Computed values

RuPtO4 (space group Cmmm) was studied in LAK, where its DOS near E$_F$ (about ±0.2 eV) equals 0.561 states/eV per atom. yttrium gallium aluminum nitride (YGaAlN$_3$) (space group Cm, no. 8) was studied in MACE-MPA-0 (machine-learned potential), where its lowest ω$_{opt}$(Γ) (< 0 if imaginary) equals 123.7 cm-1. SiGe (space group Cm, no. 8) (ε = +3% along [100], all other strain components zero) was studied in HSE06@PBE (remark: doubtful: the step to a band edge, which was taken from another method's bands, may not hold here), where its theoretical smallest valence-to-conduction band gap at the same k-point equals 0.843 eV. intermetallic AgZr$_2$ (space group Cmmm, no. 65) was studied in DFT (LDA) (remark: doubtful: it includes the strain energy of another functional's geometry), where its total energy with respect to the I4/mmm-ordered phase equals 134.7 meV per atom. intermetallic Ti$_2$AgCu$_3$Al$_2$ (space group Pm, no. 6) (under biaxial strain of -4.5% in the (010) plane) was studied in DFT-PBE, where its DOS near E$_F$ (about ±0.2 eV) equals 0.758 states/eV per atom, its max. atomic spin moment m$_s$ equals 0.028 μ_B, its strain energy per atom equals 48.96 meV per atom, its direction-averaged in-plane stress σ$_{ip}$ (positive for tension) equals -12.60 GPa and its spin polarization around the Fermi energy equals 1.51 %. vanadium hafnium tantalum silicide (VHfTa$_2$Si$_2$) (space group Amm2, no. 38) (P = 6 GPa) was studied in DFT (LDA), where its unit-cell parameter a equals 4.338 Å, its b equals 3.432 Å, its unit-cell parameter c equals 12.10 Å, its density equals 11.93 g/cm^3, its avg. NN distance r$_{NN}$ equals 2.541 Å and its mean distance between the hafnium site and the 2 closest atoms equals 2.610 Å. tin silicide (SnSi$_7$) (space group I$\bar{4}$2m, no. 121) was studied in DFT (LDA), where its polycrystalline transverse sound velocity equals 4.240 km/s and its Debye temperature from elastic constants equals 503.9 K. Within DFT-PBEsol, titanium vanadium silicide (TiVSi$_2$) (space group Pmmm, no. 47) is found to have a DOS near E$_F$ (about ±0.2 eV) of 0.686 states/eV per atom and an average electron speed at the Fermi level of 3.688 10⁵ m/s. Within HSE06@PBE, magnesium monoxide (MgO) is found to have a theoretical bandgap of 6.24 eV. Experimentally, it has a band gap of 7.77 eV (rocksalt, 300 K). wurtzite AlN (space group P63mc) was studied in PET-MAD-S 1.6+D3(BJ) (machine-learned potential) (remark: without LO-TO splitting), where its highest phonon wavenumber at q = 0 (without LO–TO splitting) equals 741 cm-1. As measured, AlN (F-43m) has a highest zone-centre phonon of 646 cm⁻¹ (film, infrared spectroscopic ellipsometry). Y$_2$CdS$_4$ thiospinel (P = 0.5 GPa) was studied in PBE0@PBE, where its theoretical bandgap equals 2.83 eV. Within PBE+U, calcium gadolinium cobalt germanide (Ca$_3$Gd$_2$Co$_{17}$Ge$_8$) (space group Amm2, no. 38) is found to have a max. atomic spin moment m$_s$ of 7.000 μ_B.